Computed values

Sr5P8 [C2/m] by r2SCAN+rVV10 → density 3.42 g/cm³, energy above competing phases 5 meV/atom, cohesive energy 4.00 eV/atom
ilmenite-type CaSnO3 by Boltzmann equation in the hybrid HSE06 → share of the lattice thermal conductivity that is tunnelling between modes at 300 K by the Boltzmann equation in HSE06 2.40 %, ratio of the best direction's lattice thermal conductivity to the worst's at 300 K by the Boltzmann equation in HSE06 1.46, lattice thermal conductivity in its worst direction at 300 K by the Boltzmann equation in HSE06 9.13 W/(m K), mean width of the phonons, as a share of their frequency, in HSE06 at 300 K 1.5 %, mean lattice thermal conductivity in HSE06 at 300 K 11.92 W/(m K) [experiment: CaSnO3 (Pnma): thermal conductivity 0.0302 W/(cm K) (317.9 K, specimen density 5.08 g/cm3, 0.57% water absorption, second run)]
Ca4 Mn1 O5 [#12] by HSE06 → calculated band gap 4.38 eV
Ge1 O6 Te2 [#14] by HSEsol → calculated band gap 5.36 eV
Zr2TcRu [Fm-3m] by PBEsol → logarithmic mean energy of the phonons that couple 19.3 meV, product of λ and the phonons' mean square energy 80 meV²
Mg6Sn2Ge [P-3m1], (0001) surface by r2SCAN → surface energy 0.53 J/m2
chalcopyrite CuGaTe2 by HSE06+D3 → formation energy -0.34 eV/atom [experiment: formation enthalpy -168.2 kJ/mol, or -0.4358 eV/atom]
Ca3(BO3)2 [R-3c] by r2SCAN → volume 11.5 Å³/atom [experiment: volume 11.60 Å³/atom (diffraction)]
Ba1 F6 Mg2 [#62], (301) surface plane by r2SCAN (remark: perhaps lowered by a distortion) → surface energy 0.62 J/m2
Ca1 Co1 La1 Nb1 O6 [#7] by Boltzmann equation in the hybrid HSE06 → share of the lattice thermal conductivity that is tunnelling between modes at 300 K by the Boltzmann equation in HSE06 19.69 %, mean width of the phonons, as a share of their frequency, at 300 K by the Boltzmann equation in HSE06 3.24 %
TbRh3Be2 [P6/mmm] by r2SCAN → shear modulus 71 GPa, Young's modulus 186 GPa
B2 Ta3 [#127] by r2SCAN → formation energy -0.74 eV/atom
Ho2 Sc1 [#166] by r2SCAN → density 7.08 g/cm³, states at Fermi level 0.79 per eV per atom
ZnAlAsSe [Pmn21] by r2SCAN+rVV10 → density 4.53 g/cm³, energy above competing phases 2 meV/atom, cohesive energy 3.51 eV/atom
Ca1 Ga2 Ge1 N4 [#121] by r2SCAN with the gap of HSE06, with independent particles → highest principal refractive index at 532 nm 2.39
Ag2 O3 Si1 [#19] by PBEsol → formation energy -1.41 eV/atom